Simulation summary

crystal  space group  case  method  remark  result  measured
CoNi7Si4  P-3m1  at 15 GPa  PBE  -  average DOS within approximately ±0.4 eV of the Fermi level 0.534 states/eV per atom  -
magnetite (Fe3O4)  Fd-3m  -  LDA  not the ground state  average DOS within approximately ±0.4 eV of the Fermi level 0.784 states/eV per atom; electron spin polarization in an energy window around EF -42.97 %; largest local spin magnetic moment μ_spin 4.088 Bohr magnetons  ordered moment = 3.7 μB (powder, for Fe, 298 K, B (octahedral) site, room temperature uncertain)
PdSe2  Pa-3  -  PBE  -  average DOS within approximately ±0.4 eV of the Fermi level 0.581 states/eV per atom  -
hexagonal WS3 (tungsten trisulfide)  P6/mmm  at p = 4 GPa  PBE  -  average DOS within approximately ±0.4 eV of the Fermi level 0.521 states/eV per atom  -
orthorhombic Mo3ReS8  Pmm2  -  r²SCAN  -  average DOS within approximately ±0.4 eV of the Fermi level 0.256 states/eV per atom  -
monoclinic NbW3S2Se6  Cm  -  PBE  doubtful: the average over energy may be far from the value at the Fermi level itself, and can even change the other way  average DOS within approximately ±0.4 eV of the Fermi level 0.269 states/eV per atom  -
MoWN2  P-3m1  -  r²SCAN  -  average DOS within approximately ±0.4 eV of the Fermi level 0.435 states/eV per atom; relative energy vs. the P-6m2 ordering with 12% heteroatomic pairs 0.246 meV per atom  -
tetragonal KCoF3 (potassium cobalt fluoride)  P4/mmm  at p = 1.5 GPa  LDA  -  average DOS within approximately ±0.4 eV of the Fermi level 0.700 states/eV per atom; largest local spin magnetic moment μ_spin 2.490 Bohr magnetons  KCoF3 (P4/mmm) at ambient pressure: ordered moment = 3.33 μB (powder, for Co, neutron diffraction)
monoclinic ordered Hf0.25Zr0.25Ti0.5GeSi  C2  -  PBEsol  -  average DOS within approximately ±0.4 eV of the Fermi level 0.342 states/eV per atom  -
tetragonal Cr5B3  I4/mcm  ε_[001] = -1.2%, uniaxial  PBE  -  average DOS within approximately ±0.4 eV of the Fermi level 0.780 states/eV per atom; E(ε) − E(0) 1.773 meV per atom; uniaxial tensile stress (negative in compression) -5.313 GPa  -
GePb2C3  C2/m  -  optB86b-vdW  -  average DOS within approximately ±0.4 eV of the Fermi level 0.352 states/eV per atom  -
rhombohedral MoSn3S8  R-3m  (11-20) biaxial strain, ε = -1.2%  PBE  -  average DOS within approximately ±0.4 eV of the Fermi level 0.358 states/eV per atom; electron spin polarization in an energy window around EF 43.17 %; largest local spin magnetic moment μ_spin 1.260 Bohr magnetons; E(ε) − E(0) 2.072 meV per atom; average in-plane normal stress (+ tensile, − compressive) -0.974 GPa  -
tetragonal CuMnSb  I-4m2  (001) biaxial strain, ε = +2%  PBEsol  -  average DOS within approximately ±0.4 eV of the Fermi level 0.330 states/eV per atom; largest local spin magnetic moment μ_spin 4.211 Bohr magnetons  unstrained CuMnSb (F-43m): ordered moment = 3.4 μB (for Mn, 10 K, time-of-flight neutron powder diffraction refinement)
cubic Li5Ta4O8  F-43m  -  PBE  doubtful: the cells may differ in a second way, such as a distortion that only some of them made, so their differences needn't come from the stated change  average DOS within approximately ±0.4 eV of the Fermi level 0.381 states/eV per atom  -
trigonal ordered In2Se0.75S0.25  P3m1  -  LDA  -  average DOS within approximately ±0.4 eV of the Fermi level 0.321 states/eV per atom  -
monoclinic SnTaSe2Te2  Cm  -  PBE+D3(BJ)  doubtful: the average over energy may be far from the value at the Fermi level itself, and can even change the other way  average DOS within approximately ±0.4 eV of the Fermi level 0.592 states/eV per atom  -
trigonal ordered NbMoS1.5Se2.5  P3m1  -  LDA  doubtful  average DOS within approximately ±0.4 eV of the Fermi level 0.381 states/eV per atom  -
trigonal ordered MoVS3.5Te0.5  P3m1  (0001) biaxial strain, ε = +2%  PBE+D3(BJ)  -  average DOS within approximately ±0.4 eV of the Fermi level 0.350 states/eV per atom; electron spin polarization in an energy window around EF -27.20 %; largest local spin magnetic moment μ_spin 0.765 Bohr magnetons; E(ε) − E(0) 9.514 meV per atom; average in-plane normal stress (+ tensile, − compressive) 4.361 GPa  -
alpha-zirconium monosilicide  Pnma  -  PBEsol  -  average DOS within approximately ±0.4 eV of the Fermi level 0.311 states/eV per atom  -
trigonal BAlPSb  P3m1  at p = 4 GPa  PBE  -  average DOS within approximately ±0.4 eV of the Fermi level 0.098 states/eV per atom  -
Cd6SeTe5  Cmmm  -  r²SCAN  -  average DOS within approximately ±0.4 eV of the Fermi level 0.409 states/eV per atom  -
trigonal HfTi2Mo3N6  P3m1  +1.6% biaxial (0001) strain at constant perpendicular cell length  PBEsol  -  average DOS within approximately ±0.4 eV of the Fermi level 0.417 states/eV per atom; E(ε) − E(0) 10.61 meV per atom; average in-plane normal stress (+ tensile, − compressive) 10.46 GPa  -
tetragonal AgNaO  P4/mmm  at p = 2.5 GPa  PBE  doubtful  average DOS within approximately ±0.4 eV of the Fermi level 0.092 states/eV per atom  -
GeFe2O4  Fd-3m  +0.75% biaxial strain in the (111) plane  PBEsol  -  average DOS within approximately ±0.4 eV of the Fermi level 0.454 states/eV per atom; electron spin polarization in an energy window around EF -98.59 %; largest local spin magnetic moment μ_spin 3.402 Bohr magnetons; E(ε) − E(0) 0.722 meV per atom  GeFe2O4 (Fd-3m): ordered moment = 3 μB (for Fe, give or take 0.1, in a non-coplanar order with six propagation vectors, by neutron diffraction, on a single crystal)